1. monoclinic Y$_{3}$Al$_{3}$Ta$_{2}$O$_{14}$ (No. 5): mBJ computed band gap 4.6 eV
2. Cu6CoNi (P-6m2): LDA computed band gap 0.0 eV
3. ScBi2S4 (R-3m), on the lattice of ScBi2Se4: HSE06 computed band gap 0.0 eV
4. 2H delafossite copper(I) aluminate, (10$\bar{1}$0) biaxial strain, ε$_{∥}$ = +1.5%, ε$_{⊥}$ = 0: PBEsol computed band gap 1.7 eV
5. Sc2VAsO8 (Amm2), +2.25% biaxial strain in the (001) plane: r2SCAN computed band gap 3.5 eV
6. orthorhombic CdHg$_{3}$MgSe$_{5}$ (No. 44), pressurized to 3 GPa: B3LYP computed band gap 1.1 eV
7. Ti3VN4 (Cmmm), -2.25% biaxial strain in the (001) plane: PBEsol computed band gap 0.0 eV
8. Ag9NTe3 (Pm-3m): HSE06 computed band gap 0.0 eV
9. cubic TaCo$_{4}$Au (No. 216), moments aligned ferromagnetically: PBEsol computed band gap 0.0 eV
10. triclinic ordered Hf$_{0.125}$Ti$_{0.875}$O$_{2}$ (No. 1), under uniaxial strain of -2% in the [001] direction: LAK computed band gap 2.9 eV
11. tetragonal B$_{2}$Al$_{3}$N$_{4}$P (No. 119): r2SCAN computed band gap 1.5 eV
12. triclinic sulfur(IV) oxide (No. 1): MGGAC computed band gap 3.1 eV
13. orthorhombic lead(II) telluride (No. 63): LDA computed band gap 0.0 eV [measured: PbTe (rock salt, Fm-3m): band gap = 0.19 eV (4 K, earlier experiment)]
14. Co5Ga4Al (P4/mmm), +1.5% uniaxial strain along [110]: HSE12s+SOC computed band gap 0.0 eV
15. tetragonal Ti$_{5}$Pd (No. 123), under uniaxial strain of -0.8% in the [001] direction: r2SCAN computed band gap 0.0 eV
16. tetragonal Cs$_{3}$O$_{4}$F (No. 139): PBEsol computed band gap 0.0 eV